Calculated properties

Na₅Cd₂As₃ (space group I4/mmm, #139)
functional: LAK
density of states N(E) averaged over approximately E_F ± 0.4 eV: 0.017 states/eV per atom

CdGeSe2 (space group R3m)
functional: LDA
remark: doubtful: the gap is so narrow that the bands may be crossed or inverted
calculated band gap: 0.07 eV

anatase (titania), (100) surface, film 7.5 angstroms in thickness
functional: HSEsol
calculated direct band gap: 4.306 eV
experiment: bulk TiO2 (anatase, I41/amd): smallest direct gap = 3.98 eV (experiment quoted from earlier work)

Cu2SnS3 (space group Cc), (010) surface, 17.1 Å film
functional: PBEsol+U
remark: doubtful: it includes the strain energy of another functional's geometry
surface formation energy: 0.55 J/m2

Sr₂ZnTeO₆ (space group Fm3̄m, #225)
functional: MACE-MPA-0 (machine-learned potential)
G_Hill: 61.01 GPa
polycrystalline Young's modulus (Hill): 156.5 GPa
elastic stiffness c11: 182.4 GPa
elastic stiffness c12: 88.88 GPa
elastic stiffness c44: 72.88 GPa
highest Γ-point phonon frequency of the simulation cell: 721.5 cm-1

GaAl2Sb2As (space group Imm2), (100) surface, 10.7 Å film
functional: r2SCAN
E_vac − E_CBM: 4.20 eV

Pb₅Se₄Te (110) (space group C2/m, #12), film 8.2 angstroms in thickness
functional: HSE06@PBE
calculated direct band gap: 1.361 eV

Nb₃N₅ (space group Cmcm, #63)
functional: MACE-MPA-0 (machine-learned potential)
E_form: -0.83 eV atom⁻¹

HfZrSeS₃, 2D sheet
functional: PBE
enthalpy of mixing from the two-dimensional end members HfZrSe₄ and HfZrS₄ of the same structure type: 1.480 meV per atom

Cd₅STe₄ (space group Cm, #8), neutral interstitial sulfur (Sᵢ), 30-site supercell, all Δμ = 0 relative to the elemental phases
functional: MACE-MPA-0 (machine-learned potential)
defect formation energy: 0.65 eV

Ge₃Si (space group P1̄, #2), neutral interstitial germanium (Geᵢ), supercell size: 32 atoms
functional: LDA
maximum atomic displacement in the host lattice: 0.187 Å

ScAlN2 (space group P4/mmm), (110) surface, 6.4 Å film
functional: LDA
E_vac − E_CBM: 2.63 eV